Simulation summary

Pt2Te (space group P63/mmc, no. 194) by PBEsol+SOC -> plasma frequency ωp 5.4 eV, Fermi-surface rms of the electron group velocity 0.61 ×10⁶ m/s, DOS at EF summed over both spin channels 0.56 per eV per atom, dimensionless electron–phonon coupling (EPC) strength λ 0.45, electron-phonon coupling parameter for transport 0.46, phonon energy at 50% of the integrated transport EPC strength λtr 11 meV
MgRh4Zn2Si (space group P4/mmm, no. 123) by DFT (r2SCAN) -> a-axis plasma energy 5.8 eV, ωp (E ∥ c) 5.5 eV
Mg2Cu3Si (space group P63/mmc) by DFT (r2SCAN) -> a-axis plasma energy 4.6 eV, ωp (E ∥ c) 6.8 eV
ordered SrMg0.5Zn3.5 (space group P-4m2, no. 115) by DFT (r2SCAN) -> plasma frequency ωp 5.8 eV, Fermi-surface rms of the electron group velocity 0.74 ×10⁶ m/s, logarithmic average phonon frequency ω_log 9.3 meV, coupling-weighted RMS phonon energy 13 meV, λ⟨ω²⟩ 94 meV², phonon energy ħω where cumulative λ(ω) reaches λ/2 10 meV
YB2C2 (space group P4/mbm) by DFT (r2SCAN) -> a-axis plasma energy 5.2 eV, ωp (E ∥ c) 5.2 eV
antiperovskite La3AlN (space group Pm-3m) by DFT (r2SCAN) -> plasma frequency ωp 3.3 eV, Fermi-surface rms of the electron group velocity 0.49 ×10⁶ m/s, DOS at EF summed over both spin channels 0.45 per eV per atom, dimensionless electron–phonon coupling (EPC) strength λ 0.36, electron-phonon coupling parameter for transport 0.38, phonon energy at 50% of the integrated transport EPC strength λtr 12 meV
D019 YAl3 (space group P63/mmc) by DFT (r2SCAN) -> a-axis plasma energy 3.6 eV, ωp (E ∥ c) 5.8 eV
Sn2Se3 (space group P-3m1, no. 164) by DFT (r2SCAN) -> a-axis plasma energy 2.8 eV, ωp (E ∥ c) 2.1 eV
PdTe2 (space group P-3m1, no. 164) by DFT (r2SCAN) -> plasma frequency ωp 5.3 eV, Fermi-surface rms of the electron group velocity 0.75 ×10⁶ m/s, logarithmic average phonon frequency ω_log 9.7 meV, coupling-weighted RMS phonon energy 12 meV, λ⟨ω²⟩ 77 meV², phonon energy ħω where cumulative λ(ω) reaches λ/2 10 meV; vs observed: plasma energy 4.5 eV (roughly, in the basal plane, at a low temperature, from the optical conductivity's spectral weight, on a single crystal)
InSb2Te4 (space group R-3m) by PBEsol+SOC -> plasma frequency ωp 3.9 eV, Fermi-surface rms of the electron group velocity 0.57 ×10⁶ m/s, logarithmic average phonon frequency ω_log 8.5 meV, coupling-weighted RMS phonon energy 9.8 meV, λ⟨ω²⟩ 91 meV², phonon energy ħω where cumulative λ(ω) reaches λ/2 9.7 meV
Zr3Rh2PdZn3 (space group P-62m, no. 189) by DFT (r2SCAN) -> plasma frequency ωp 3.5 eV, Fermi-surface rms of the electron group velocity 0.34 ×10⁶ m/s, DOS at EF summed over both spin channels 0.66 per eV per atom, dimensionless electron–phonon coupling (EPC) strength λ 0.69, electron-phonon coupling parameter for transport 0.70, phonon energy at 50% of the integrated transport EPC strength λtr 14 meV
Ca3Ga5 (space group Cmcm, no. 63) by DFT (r2SCAN) -> a-axis plasma energy 3.9 eV, b-axis plasma energy 2.0 eV, ωp (E ∥ c) 2.5 eV
BaPtSi (space group P213, no. 198) by PBEsol+SOC -> plasma frequency ωp 2.2 eV, Fermi-surface rms of the electron group velocity 0.44 ×10⁶ m/s, DOS at EF summed over both spin channels 0.23 per eV per atom, dimensionless electron–phonon coupling (EPC) strength λ 0.19, electron-phonon coupling parameter for transport 0.18, phonon energy at 50% of the integrated transport EPC strength λtr 12 meV
MgRh6As4 (space group P-6m2) by DFT (r2SCAN) -> plasma frequency ωp 2.7 eV, Fermi-surface rms of the electron group velocity 0.33 ×10⁶ m/s, DOS at EF summed over both spin channels 0.40 per eV per atom, dimensionless electron–phonon coupling (EPC) strength λ 0.46, electron-phonon coupling parameter for transport 0.49, phonon energy at 50% of the integrated transport EPC strength λtr 15 meV
La3Ni4Ga2 (space group C2/m, no. 12) by DFT (r2SCAN) -> plasma frequency ωp 2.9 eV, Fermi-surface rms of the electron group velocity 0.27 ×10⁶ m/s, logarithmic average phonon frequency ω_log 10 meV, coupling-weighted RMS phonon energy 12 meV, λ⟨ω²⟩ 110 meV², phonon energy ħω where cumulative λ(ω) reaches λ/2 11 meV
Ca3Pd2Ga2 (space group Pbcm) by DFT-PBEsol -> a-axis plasma energy 1.5 eV, b-axis plasma energy 3.0 eV, ωp (E ∥ c) 2.0 eV
Pr3Zn11 (space group Immm, no. 71) by DFT (r2SCAN) -> plasma frequency ωp 3.3 eV, Fermi-surface rms of the electron group velocity 0.44 ×10⁶ m/s, logarithmic average phonon frequency ω_log 9.5 meV, coupling-weighted RMS phonon energy 12 meV, λ⟨ω²⟩ 87 meV², phonon energy ħω where cumulative λ(ω) reaches λ/2 10 meV
Pd6Sn2As (space group P-62m, no. 189) by DFT (r2SCAN) -> plasma frequency ωp 4.3 eV, Fermi-surface rms of the electron group velocity 0.77 ×10⁶ m/s, logarithmic average phonon frequency ω_log 8.7 meV, coupling-weighted RMS phonon energy 12 meV, λ⟨ω²⟩ 33 meV², phonon energy ħω where cumulative λ(ω) reaches λ/2 9.0 meV
Fe2MnGa (space group P4/mmm, no. 123) by DFT-PBEsol -> spin-resolved plasma frequency (majority channel) 3.5 eV, Fermi-level DOS of majority-spin electrons 0.44 per eV per atom, electron-phonon coupling strength in the majority-spin channel 0.31, λtr (majority spin) 0.31, Drude plasma energy ħω_p in the minority-spin channel 2.3 eV, Fermi-level DOS of minority-spin electrons 0.30 per eV per atom
CoGe2 (space group Cmce, no. 64) by DFT (r2SCAN) -> plasma frequency ωp 3.6 eV, Fermi-surface rms of the electron group velocity 0.46 ×10⁶ m/s, DOS at EF summed over both spin channels 0.34 per eV per atom, dimensionless electron–phonon coupling (EPC) strength λ 0.23, electron-phonon coupling parameter for transport 0.23, phonon energy at 50% of the integrated transport EPC strength λtr 20 meV
Sc4AsTe3 (space group Cmmm, no. 65) by DFT (r2SCAN) -> plasma frequency ωp 3.0 eV, Fermi-surface rms of the electron group velocity 0.38 ×10⁶ m/s, logarithmic average phonon frequency ω_log 16 meV, coupling-weighted RMS phonon energy 18 meV, λ⟨ω²⟩ 110 meV², phonon energy ħω where cumulative λ(ω) reaches λ/2 19 meV
TmPd2In (space group Fm-3m) by DFT (r2SCAN) -> plasma frequency ωp 6.2 eV, Fermi-surface rms of the electron group velocity 0.78 ×10⁶ m/s, DOS at EF summed over both spin channels 0.45 per eV per atom, dimensionless electron–phonon coupling (EPC) strength λ 0.51, electron-phonon coupling parameter for transport 0.58, phonon energy at 50% of the integrated transport EPC strength λtr 7.8 meV
BaGe6 (space group Cmcm, no. 63) by DFT (r2SCAN) -> plasma frequency ωp 4.5 eV, Fermi-surface rms of the electron group velocity 0.71 ×10⁶ m/s, logarithmic average phonon frequency ω_log 11 meV, coupling-weighted RMS phonon energy 15 meV, λ⟨ω²⟩ 150 meV², phonon energy ħω where cumulative λ(ω) reaches λ/2 10 meV
NdPdGa (space group Pnma, no. 62) by DFT (r2SCAN) -> plasma frequency ωp 3.3 eV, Fermi-surface rms of the electron group velocity 0.38 ×10⁶ m/s, DOS at EF summed over both spin channels 0.60 per eV per atom, dimensionless electron–phonon coupling (EPC) strength λ 0.65, electron-phonon coupling parameter for transport 0.66, phonon energy at 50% of the integrated transport EPC strength λtr 9.4 meV
epsilon-HfH2 by DFT (r2SCAN) -> a-axis plasma energy 4.1 eV, ωp (E ∥ c) 4.1 eV
TbAl2Si2 (space group P-3m1) by DFT (r2SCAN) -> plasma frequency ωp 4.7 eV, Fermi-surface rms of the electron group velocity 0.75 ×10⁶ m/s, DOS at EF summed over both spin channels 0.31 per eV per atom, dimensionless electron–phonon coupling (EPC) strength λ 0.29, electron-phonon coupling parameter for transport 0.32, phonon energy at 50% of the integrated transport EPC strength λtr 19 meV
NaPt3B (space group P6/mmm, no. 191) by DFT (r2SCAN) -> plasma frequency ωp 5.4 eV, Fermi-surface rms of the electron group velocity 0.78 ×10⁶ m/s, DOS at EF summed over both spin channels 0.28 per eV per atom, dimensionless electron–phonon coupling (EPC) strength λ 0.21, electron-phonon coupling parameter for transport 0.21, phonon energy at 50% of the integrated transport EPC strength λtr 11 meV
MgNiGa2 (space group Cmcm, no. 63) by DFT (r2SCAN) -> plasma frequency ωp 6.0 eV, Fermi-surface rms of the electron group velocity 0.80 ×10⁶ m/s, logarithmic average phonon frequency ω_log 16 meV, coupling-weighted RMS phonon energy 19 meV, λ⟨ω²⟩ 120 meV², phonon energy ħω where cumulative λ(ω) reaches λ/2 17 meV
Pd3In (space group Pm-3m, no. 221) by DFT (r2SCAN) -> plasma frequency ωp 5.4 eV, Fermi-surface rms of the electron group velocity 0.49 ×10⁶ m/s, logarithmic average phonon frequency ω_log 10 meV, coupling-weighted RMS phonon energy 12 meV, λ⟨ω²⟩ 39 meV², phonon energy ħω where cumulative λ(ω) reaches λ/2 11 meV
CaNiCu (space group Imma, no. 74) by DFT (r2SCAN) -> plasma frequency ωp 3.6 eV, Fermi-surface rms of the electron group velocity 0.49 ×10⁶ m/s, logarithmic average phonon frequency ω_log 15 meV, coupling-weighted RMS phonon energy 17 meV, λ⟨ω²⟩ 48 meV², phonon energy ħω where cumulative λ(ω) reaches λ/2 16 meV
ZrCu2P2 (space group P-3m1, no. 164) by DFT (r2SCAN) -> plasma frequency ωp 2.7 eV, Fermi-surface rms of the electron group velocity 0.63 ×10⁶ m/s, logarithmic average phonon frequency ω_log 21 meV, coupling-weighted RMS phonon energy 27 meV, λ⟨ω²⟩ 94 meV², phonon energy ħω where cumulative λ(ω) reaches λ/2 18 meV
BaRh2Sn2 (space group I4/mmm, no. 139) by DFT (r2SCAN) -> plasma frequency ωp 3.5 eV, Fermi-surface rms of the electron group velocity 0.59 ×10⁶ m/s, DOS at EF summed over both spin channels 0.31 per eV per atom, dimensionless electron–phonon coupling (EPC) strength λ 0.25, electron-phonon coupling parameter for transport 0.25, phonon energy at 50% of the integrated transport EPC strength λtr 8.1 meV